C9H10N2S2 (P-1): calculated and measured properties

Volume
- measured: 11.34 Å³/atom (295 K, diffraction)
- calculated, r²SCAN+rVV10: 10.58 Å³/atom